α-GeS; PET-MAD (a learned potential that was trained on r2SCAN), at its own relaxed structure and not DFT's; volume 22.0 Å³/atom [experiment: volume = 20.54 Å³/atom (diffraction)]